{"formula": "TiGe2O6", "sg": "P321, no. 150", "xc": "HSE06", "formation enthalpy [eV per atom]": -2.15}
{"formula": "Zr3SiS4", "sg": "R-3m, no. 166", "xc": "r²SCAN", "shear modulus [GPa]": 19, "Young modulus [GPa]": 48}
{"formula": "Sn3InTl3O12", "sg": "P-1, no. 2", "xc": "HSEsol", "formation enthalpy [eV per atom]": -1.29}
{"formula": "FeMnTi2", "sg": "Fm-3m, no. 225", "case": "(111) surface", "xc": "r²SCAN", "surface energy γ [J/m²]": 2.02}
{"formula": "KVO3 (potassium vanadium trioxide)", "sg": "P4mm, no. 99", "case": "(100) surface", "xc": "r2SCAN+rVV10", "valence band maximum below the vacuum level [eV]": 4.95}
{"formula": "Al2Ga2Ru3", "sg": "I4/mmm, no. 139", "xc": "r²SCAN", "formation enthalpy [eV per atom]": -0.55}
{"formula": "AsP3S6", "sg": "P-1", "xc": "HSE06+D3", "mean atomic volume [Å^3/atom]": 21.3}
{"formula": "W8TaGaSe3S15", "sg": "P-3m1, no. 164", "xc": "r2SCAN+rVV10", "formation enthalpy [eV per atom]": -0.85}
{"formula": "zinc blende copper monochloride", "sg": "F-43m, no. 216", "expt.": "volume 19.90 Å³/atom (diffraction)", "xc": "r²SCAN", "mean atomic volume [Å^3/atom]": 19.2}
{"formula": "Ag2K2CsH4I4F5", "sg": "P-42m, no. 111", "case": "(101) surface", "xc": "r²SCAN", "surface energy γ [J/m²]": 0.15}
{"formula": "MgCdSn2As4", "sg": "I-4", "xc": "r2SCAN+rVV10", "ρ [g/cm^3]": 5.06, "signed distance to the hull of all other phases (positive above) [meV atom⁻¹]": 0, "atomization energy per atom [eV per atom]": 3.08}
{"formula": "Mg20Sr4Ge15", "sg": "P4/m, no. 83", "xc": "r²SCAN", "mean atomic volume [Å^3/atom]": 23.1}
{"formula": "ZnTl2B2O5", "sg": "C2/c, no. 15", "xc": "HSE06", "computed band-gap energy [eV]": 4.02}
{"formula": "spinel magnesium scandium selenide", "case": "ion: Mg, by: vacancy, directions: 1", "xc": "a learned potential (on structures that it relaxed and DFT didn't)", "Mg vacancy migration barrier along the lowest-energy path (machine-learning potential) [eV]": 0.42}
{"formula": "1T-rhodium ditelluride", "case": "(0001) surface", "xc": "r2SCAN+rVV10", "surface energy γ [J/m²]": 0.41}
{"formula": "HfYB4", "sg": "P6/mmm, no. 191", "case": "H_i defect", "xc": "r²SCAN", "binding energy of an extra hydrogen atom to the host lattice [eV]": -0.36, "ΔV on adding one H atom [Å3]": 1.8, "difference in total cell magnetic moment (with minus without one interstitial H atom) [μ_B]": 0.00}
{"formula": "VHgAgO4", "sg": "C2/c, no. 15", "xc": "HSEsol", "computed direct gap Eg^dir [eV]": 3.00, "computed SOC-corrected band gap [eV]": 2.97, "ρ [g/cm^3]": 6.96, "signed distance to the hull of all other phases (positive above) [meV atom⁻¹]": -13}
{"formula": "GaNi12Te20Cl3", "sg": "C2/m, no. 12", "case": "(001) surface, NSP calculation", "xc": "r2SCAN+rVV10", "surface energy γ [J/m²]": 0.07}
{"formula": "Sr3SiO5 (strontium oxyorthosilicate)", "sg": "P4/ncc, no. 130", "xc": "r2SCAN+U ΔSCF, scaled to measurement", "position of the lowest-energy 4f-5d absorption band of trivalent cerium [eV]": 2.95, "Eem(Ce³⁺, 5d → 4f) [eV]": 2.49}
{"formula": "Co3Bi3O11", "sg": "Pn-3, no. 201", "xc": "r²SCAN", "ρ [g/cm^3]": 9.05, "signed distance to the hull of all other phases (positive above) [meV atom⁻¹]": -10, "atomization energy per atom [eV per atom]": 4.26, "DOS at the Fermi level [per eV per atom]": 0.18}
{"formula": "Ca3N2 (tricalcium dinitride)", "sg": "C2/m, no. 12", "case": "neutral V_N defect", "xc": "r²SCAN", "net moment change per monovacancy (ΔM_vac) [μ_B]": 1}
{"formula": "VTa2LaO9", "sg": "Pna2_1, no. 33", "xc": "r²SCAN", "mean atomic volume [Å^3/atom]": 11.7}
{"formula": "Cd3Hg", "sg": "P-3m1, no. 164", "xc": "r2SCAN+rVV10", "net magnetic moment μ [μ_B/atom]": 0.00}
{"formula": "Ra(NO3)2 (radium nitrate)", "sg": "P-1, no. 2", "xc": "r2SCAN+rVV10", "shear modulus [GPa]": 12, "Young modulus [GPa]": 32}
{"formula": "MgGeTeO6", "sg": "P-31c, no. 163", "xc": "r2SCAN+rVV10", "bulk modulus K [GPa]": 144}
{"formula": "TaMoS3", "sg": "P6322", "xc": "r²SCAN", "ρ [g/cm^3]": 7.15, "signed distance to the hull of all other phases (positive above) [meV atom⁻¹]": 44, "atomization energy per atom [eV per atom]": 5.52}
{"formula": "Sr2Y2C5N10", "sg": "C2/m, no. 12", "xc": "r²SCAN", "weighted surface energy of the Wulff shape [J/m²]": 0.53, "relative area of the most exposed facet family in the Wulff construction [%]": 32, "Wulff shape flatness": 1.03, "elongation ratio of the Wulff shape": 1.57, "sphericity (Wulff construction)": 0.84, "E_f of a 5 nm nanoparticle [eV per atom]": -0.870}
{"formula": "Co9ReO21H17", "sg": "P3m1, no. 156", "xc": "r2SCAN+U+rVV10", "remark": "the magnetic order is undecided", "largest atomic magnetic moment [μ_B]": 2.64, "μ_0M_s [T]": 0.19, "FM stabilisation energy against the most favourable competing order [meV per magnetic atom]": -1}
{"formula": "TaNi2Ru", "sg": "P4/mmm", "case": "partner: Ag(111), face: (1 1 1)", "xc": "r²SCAN", "r2SCAN work of adhesion to Ag(111) [J/m²]": 2.43}
{"formula": "ScSb5O14", "sg": "P-1, no. 2", "xc": "HSE06", "computed direct gap Eg^dir [eV]": 2.91}
{"formula": "Pt3IrTi4Ge4", "sg": "P-43m, no. 215", "xc": "r²SCAN", "bulk modulus K [GPa]": 170}
{"formula": "Ag2CdSiSe2S2", "sg": "C2", "xc": "r²SCAN", "ρ [g/cm^3]": 5.03, "signed distance to the hull of all other phases (positive above) [meV atom⁻¹]": 33, "atomization energy per atom [eV per atom]": 3.30}